Computed values

At the DFT (r2SCAN) level, fluorite-type CoSi2 [Fm-3m] (+3% uniaxial strain along [110], other dimensions held) shows a D(E) averaged from about 0.2 eV below to about 0.2 eV above E_F of 0.325 states/eV per atom and a mean carrier speed at the Fermi energy of 7.716 10⁵ m/s. At the LAK level, cubic ZrN shows a D(E) averaged from about 0.2 eV below to about 0.2 eV above E_F of 0.334 states/eV per atom, a mean carrier speed at the Fermi energy of 10.23 10⁵ m/s, an isotropic shear modulus μ (Hill approximation) of 152.3 GPa, a VRH Young's modulus of 380.0 GPa, a C11 of 527.4 GPa and a C12 of 112.6 GPa. In the lab, it shows a shear modulus of 160 GPa, a Young's modulus of 510 GPa (fcc), a C11 of 471 GPa (295 K, neutron scattering) and a C12 of 88 GPa (295 K, neutron scattering). According to DFT (r2SCAN), Lu3Sc5S (lutetium scandium sulfide) [P-62m, No. 189] has a D(E) averaged from about 0.2 eV below to about 0.2 eV above E_F of 1.066 states/eV per atom. At the vdW-DF level, intermetallic IrCoAl2 [P4/mmm, No. 123] shows a D(E) averaged from about 0.2 eV below to about 0.2 eV above E_F of 0.298 states/eV per atom, a mean carrier speed at the Fermi energy of 4.220 10⁵ m/s, a spin polarization near the Fermi level of 22.07 % and a maximum atom-resolved spin moment of 0.304 μB. According to DFT (r2SCAN), Al (at 9 GPa) has a D(E) averaged from about 0.2 eV below to about 0.2 eV above E_F of 0.322 states/eV per atom, a mean carrier speed at the Fermi energy of 15.56 10⁵ m/s and a m.p. of 1639 K. When Al (Fm-3m) at ambient pressure is measured, the melting point is 933.52 K. According to DFT (r2SCAN), ordered Ti0.5Zr0.5N [P4/mmm, No. 123] (at 8 GPa) has a D(E) averaged from about 0.2 eV below to about 0.2 eV above E_F of 0.397 states/eV per atom and a mean carrier speed at the Fermi energy of 7.638 10⁵ m/s. According to DFT (PBEsol), Ni2SeO [P4/mmm, No. 123] (on the lattice of Ni2SO) has a D(E) averaged from about 0.2 eV below to about 0.2 eV above E_F of 0.774 states/eV per atom, a mean carrier speed at the Fermi energy of 5.028 10⁵ m/s and a maximum atom-resolved spin moment of 0.000 μB. According to DFT-LDA, YNiO3 (yttrium nickel oxide) [R3c, No. 161] (on the lattice of BiNiO3) has a D(E) averaged from about 0.2 eV below to about 0.2 eV above E_F of 0.369 states/eV per atom, a spin polarization near the Fermi level of -23.26 % and a maximum atom-resolved spin moment of 0.479 μB. Experiment gives unstrained YNiO3 (monoclinic perovskite, P21/c) an ordered moment of 0.7 μB (for Ni, Ni4+ site of charge-disproportionated structure). At the DFT (PBE) level, LaMnSi2 (lanthanum manganese silicide) [Cmcm, No. 63] (+2% biaxial strain in the (010) plane, other dimensions held) shows a D(E) averaged from about 0.2 eV below to about 0.2 eV above E_F of 0.403 states/eV per atom, a spin polarization near the Fermi level of -22.77 % and a maximum atom-resolved spin moment of 2.174 μB. Measurements on unstrained LaMnSi2 (Cmcm) find an ordered moment of 2.07 μB (for Mn, 2 K, neutron powder diffraction). At the DFT (PBE) level, Sc2Mn2N3Cl3 [P-6m2, No. 187] shows a D(E) averaged from about 0.2 eV below to about 0.2 eV above E_F of 0.162 states/eV per atom, a spin polarization near the Fermi level of 65.04 % and a maximum atom-resolved spin moment of 3.454 μB. According to vdW-DF-cx, intermetallic CoCuSn8 [C222, No. 21] (on the lattice of CoAuSn8) has a D(E) averaged from about 0.2 eV below to about 0.2 eV above E_F of 0.482 states/eV per atom. At the DFT (r2SCAN) level, intermetallic LiSc2Pt [Fm-3m, No. 225] shows a D(E) averaged from about 0.2 eV below to about 0.2 eV above E_F of 0.719 states/eV per atom and a mean carrier speed at the Fermi energy of 2.303 10⁵ m/s. According to r2SCAN+D3(BJ), intermetallic Ag6InSn [P4/mmm, No. 123] has a D(E) averaged from about 0.2 eV below to about 0.2 eV above E_F of 0.291 states/eV per atom. According to DFT (PBE), Ag3Cd3Sn2 [Pmm2] has a D(E) averaged from about 0.2 eV below to about 0.2 eV above E_F of 0.318 states/eV per atom. At the DFT (r2SCAN) level, intermetallic TaTiRu2Co2 [Imm2, No. 44] (-4.5% biaxial strain in the (010) plane) shows a D(E) averaged from about 0.2 eV below to about 0.2 eV above E_F of 1.152 states/eV per atom, an elastic strain energy of 76.36 meV/atom and an average in-plane normal stress (+ tensile, − compressive) of -20.75 GPa. At the GFN1-xTB (tight binding) level, ordered Si0.5Ge0.5 [P6_3/mmc, No. 194] shows a D(E) averaged from about 0.2 eV below to about 0.2 eV above E_F of 0.495 states/eV per atom, a mean carrier speed at the Fermi energy of 6.308 10⁵ m/s and a ΔE (vs. Cm phase) of 386.3 meV/atom. At the DFT (PBEsol) level, intermetallic Zr2Cu [I4/mcm, No. 140] shows a D(E) averaged from about 0.2 eV below to about 0.2 eV above E_F of 1.273 states/eV per atom. According to WC, BaSrNb2O6 [P4/mmm] (at 10 GPa) has a D(E) averaged from about 0.2 eV below to about 0.2 eV above E_F of 0.241 states/eV per atom. According to DFT (PBE), NaSb2 (sodium antimonide) [C2/m, No. 12] has a D(E) averaged from about 0.2 eV below to about 0.2 eV above E_F of 0.108 states/eV per atom. At the revPBE level, La2Co2I (lanthanum cobalt iodide) [P-6m2, No. 187] shows a D(E) averaged from about 0.2 eV below to about 0.2 eV above E_F of 0.763 states/eV per atom. According to DFT (PBE), Ni3Sn2Sb2 (nickel tin antimonide) [C2/m, No. 12] has a D(E) averaged from about 0.2 eV below to about 0.2 eV above E_F of 0.448 states/eV per atom. At the LAK level, Ti4VCN4 [Immm, No. 71] (-1.5% biaxial strain in the (001) plane) shows a D(E) averaged from about 0.2 eV below to about 0.2 eV above E_F of 0.427 states/eV per atom. At the AM05 level, intermetallic Ag2In [P6_3/mmc, No. 194] shows a D(E) averaged from about 0.2 eV below to about 0.2 eV above E_F of 0.227 states/eV per atom. At the DFT (PBE) level, TiNbSi4 [Amm2] shows a D(E) averaged from about 0.2 eV below to about 0.2 eV above E_F of 0.438 states/eV per atom.